DFT results

[r2SCAN+rVV10] KMg2BiSe (P21/c), (021) surface: surface energy σ = 0.48 J/m^2
[r2SCAN meta-GGA] Li6Mg2CdSi3Te12 (I-4, #82): net spin moment = 0.00 μB per atom
[r2SCAN, with independent particles] HfGeTe (P4/nmm, #129): k (film, λ = 365 nm) = 1.77, film n at 365 nm = 3.23
[r2SCAN+rVV10] KInSb4 (potassium indium antimonide) (Fdd2, #43): G-modulus = 13 GPa, Young's modulus of elasticity = 35 GPa
[r2SCAN meta-GGA] intermetallic NiCu2Al6 (I4/mmm, #139): mass density = 4.16 g/cm³, energy relative to competing phases = 27 meV/atom, cohesive energy = 4.08 eV per atom, total DOS at the Fermi energy = 0.33 per eV per atom
[strained cells' levels (r2SCAN, without spin-orbit coupling)] Cu2WTe4 (copper tungsten telluride) (I-42m, #121), temperature: 600, bands: hse06, carriers: holes, doping: 19: deformation potential E_def of the valence band = 2.0 eV
[r2SCAN meta-GGA] YRhGe (yttrium rhodium germanide) (Pnma, #62): charge-current spin polarization P_j (majority spin positive) = 0.00 %, smallest principal plasma frequency = 2.58 eV, largest principal plasma frequency = 3.50 eV, resistivity–mean free path product = 22.9 10⁻¹⁶ Ω m², resistivity × electron MFP, best axis = 16.8 10⁻¹⁶ Ω m², resistivity times electron mean free path along the axis where the product is largest = 29.3 10⁻¹⁶ Ω m²
[r2SCAN meta-GGA] silver metasilicate (P212121, #19): G-modulus = 19 GPa, Young's modulus of elasticity = 55 GPa
[HSE06 hybrid DFT] Pt2VO6 (platinum vanadium oxide) (C2/m, #12), temperature: 300 (remark: without scattering by spins): directionally averaged lattice thermal conductivity κ_L of the isotopically pure crystal at room temperature from the HSE06 phonon BTE = 38.50 W/(m·K)
[a thermal average over PBEsol's bands (fitted to HSE06's, with spin-orbit coupling)] As2Te2S (R-3m, #166): HSE06 conductivity effective mass of electrons = 0.139 mₑ
[r2SCAN meta-GGA] LaAcAl2O6 (lanthanum actinium aluminum oxide) (Fm-3m, #225), temperature: 300: lattice thermal conductivity along the most conductive direction at room temperature (BTE, r2SCAN) = 9.02 W/(m·K), isotope-pure κ_ph at room temperature, averaged over directions (BTE, r2SCAN) = 9.03 W/(m·K), proportion of heat-carrying phonon scattering due to four-phonon interactions in an r2SCAN BTE calculation at room temperature = 14.0 %, κ-weighted median phonon MFP (r2SCAN, BTE, 300 K) = 4.5 nm, aa component of the lattice thermal conductivity tensor at room temperature (BTE with r2SCAN force constants) = 9.02 W/(m·K), r2SCAN lattice thermal conductivity κ_L in the b direction at room temperature from the phonon Boltzmann equation = 9.02 W/(m·K)
[r2SCAN+rVV10] Ni3Mo5Si6N12F12 (Pm): E_f = -1.68 eV per atom
[r2SCAN meta-GGA] Sc3VO (P4/mmm): highest magnetic moment on any atom = 2.99 μ_B, magnetisation μ_0M = 0.00 T, absolute value of the spin polarization at E_F = 0.00 %, energy of the lowest non-ferromagnetic order relative to the ferromagnetic state = -189 meV per magnetic atom
[strained cells' levels (r2SCAN, without spin-orbit coupling)] CdSb-type zinc monoarsenide, temperature: 900, bands: hse06, carriers: holes, doping: 19: deformation potential E_def of the valence band = 2.1 eV
[r2SCANh] SrZn2N2 (strontium zinc nitride) (P-3m1, #164): calculated band-gap energy = 1.60 eV; vs experiment: band gap 1.6 eV (powder)
[r2SCAN meta-GGA] Ta2NbMoCN3 (P3m1, #156): net spin moment = 0.00 μB per atom
[r2SCAN+rVV10] intermetallic TiNb2(110) slab (P21/m, #11): surface energy σ = 2.59 J/m^2
[r2SCAN+rVV10] CsIn2Sb2 (Immm), (001) surface: WF = 1.87 eV
[r2SCAN+U] perovskite manganese metastannate (Pnma, #62): net spin moment = 0.00 μB per atom
[vdW-DF-cx] Pt3Se4 (platinum selenide) (R-3m, #166): mass density = 10.90 g/cm³, energy relative to competing phases = 11 meV/atom, total DOS at the Fermi energy = 0.33 per eV per atom
[r2SCAN+rVV10] 3R-WS2 (R3m), temperature: 300: lattice thermal conductivity along the c axis at room temperature (BTE, r2SCAN) = 2.67 W/(m·K), increase in lattice thermal conductivity on isotopic purification at room temperature (dispersion-corrected r2SCAN) = 35.7 %; vs experiment: WS2 (P63/mmc): thermal conductivity 2.9 W/(m K) (along c, 295 K, frequency-domain thermoreflectance)
[r2SCAN meta-GGA] TiTa5Re4 (P4/mmm), (110) surface: WF = 4.72 eV
[r2SCAN+rVV10] Er2HfS5 (erbium hafnium sulfide) (C2/m, #12), (100) surface plane: surface energy σ = 0.38 J/m^2
[HSE06 hybrid DFT] indium monosulfide (R3m, #160): calculated E_g^dir = 1.66 eV, calculated E_g^SOC = 1.66 eV; vs experiment: InS (β, orthorhombic): smallest direct gap 2.58 eV; InS (β, orthorhombic, Pnnm): band gap 2.07 eV (indirect)